First-principles data

tetragonal ZrNbSi2Sb2 (P4mm) / PET-OMAD-S (machine-learned potential) / volume 18.8 Å³/atom
VSn2PtS8 (P2/m) / vdW-DF2 / net magnetic moment μ 0.09 μB/atom
tetragonal Y6Ir4AgAu (I4/mmm), on the lattice of Y6Cu4AgAu / HSEsol / computed E_gap 0.00 eV
cubic Li3TaO4 (I-43m) / TASK / computed E_gap 5.74 eV; vs expt.: Li3TaO4 (alloy, Fm-3m): band gap = 4.65 eV
K3In2Br5 (I4/mmm), -2.4% biaxial strain in the (100) plane / PBEsol / computed smallest valence-to-conduction band gap at the same k-point 1.387 eV
cubic ZrO2 / rigid-ion Morse (force field) / energy relative to the Pca21 phase 17.92 meV/atom
triclinic Li2InGaSSe3 (P1) / TASK / computed smallest valence-to-conduction band gap at the same k-point 3.445 eV
tetragonal Pt5InAl4 (P4/mmm) / PET-OMAD-S (machine-learned potential) / frequency of the lowest Γ-point optical mode (negative values denote imaginary frequencies) 26.53 cm⁻¹
orthorhombic Hf2TiCrN4 (Cmmm) / MACE-MPA-0 (machine-learned potential) / volume 10.6 Å³/atom
tetragonal NbBAsO (P4/nmm) / PBEsol / D(E) averaged from about 0.2 eV below to about 0.2 eV above EF 0.444 states/eV per atom
cubic Ba3SnO5 (P-43m) / HSE06 / density 5.490 g/cm3 / average nearest-neighbor distance 2.293 Å / lattice parameter a 5.695 Å / avg. NN distance at the Sn site (4 neighbors) 1.946 Å
hexagonal PuGa2 (P6/mmm), +0.75% biaxial strain in the (11-20) plane / SevenNet-l3i5 (machine-learned potential) / volume 20.8 Å³/atom
tetragonal Y2MnPd4As3 (P-4m2) / SevenNet-l3i5 (machine-learned potential) / heat of formation -0.81 eV atom⁻¹
Pb2SnTiO6 (P4mm) / SevenNet-l3i5 (machine-learned potential) / volume 13.8 Å³/atom
Cu6AuSn (P-6m2) / GAM / computed E_gap 0.00 eV
hexagonal CdSe (P6_3/mmc), started as NiAs type / HSE06+D3(BJ) / heat of formation -0.60 eV atom⁻¹; vs expt.: CdSe (P63mc): formation enthalpy = -140 kJ/mol (298 K, thermochemical tables)
monoclinic Co3CuNi4 (Cm), +3% biaxial strain in the (001) plane / EAM (force field) / E_strained − E_unstrained 18.32 meV/atom / average of the two in-plane principal stresses (tension taken as positive) 8.139 GPa
Fe6IrPtAl8 (I4/mmm) / vdW-DF-C09 / D(E) averaged from about 0.4 eV below to about 0.4 eV above EF 0.838 states/eV per atom / spin polarization near the Fermi level -47.09 % / highest spin magnetic moment among all atomic sites 0.733 Bohr magnetons
orthorhombic TiPdSi (Pnma) / MACE-MPA-0 (machine-learned potential) / volume 14.9 Å³/atom
tetragonal PbHg4Se5 (I-4m2) / HSE06 / volume 31.5 Å³/atom
orthorhombic K2SnAs2 (Ibam) / mBJ / computed smallest valence-to-conduction band gap at the same k-point 1.850 eV
monoclinic Ba5N2SeS (Cm) / GLLB-SC / computed smallest valence-to-conduction band gap at the same k-point 2.233 eV
monoclinic In3GaAl2As5P (Cm) / LDA (remark: doubtful: it includes the strain energy of another functional's geometry) / heat of formation -0.31 eV atom⁻¹
tetragonal NbIr (P4/mmm), -2.4% biaxial strain in the (100) plane, other dimensions held / r2SCAN / average nearest-neighbor distance 2.752 Å / minimum first-shell coordination distance d_min of Nb 2.752 Å / maximum first-shell Nb–neighbour separation r_max 2.861 Å